carbon disulphide (P42/mnm), at 4 GPa; DFT-LDA (remark: without LO-TO splitting); highest Γ-point phonon frequency 1531 cm⁻¹ [observed: CS2 (Cmce) at ambient pressure: highest zone-centre phonon 1530 cm⁻¹ (ATR infrared)]
FeNi4Zn2Sn (P4/mmm), on the lattice of FeIr4Zn2Sn; DFT-LDA; DOS near EF (about ±0.2 eV) 0.867 states/eV per atom; spin polarisation of the electronic states near the Fermi level -39.37 %; largest local magnetic moment (spin contribution) 2.911 Bohr magnetons; magnetocrystalline anisotropy energy (MAE, easy axis positive) 0.035 meV/atom; K_MCA (> 0 for an easy axis) 0.410 MJ/m³; orbital moment of the most magnetic element 0.092 Bohr magnetons
calcium indium oxide CaIn5O8 (F-43m), at 10 GPa; SevenNet-0 (machine-learned potential); atomic volume 13.8 Å3/atom
NiAg7 intermetallic (I4/mmm); GGA-PBEsol; atomic volume 15.8 Å3/atom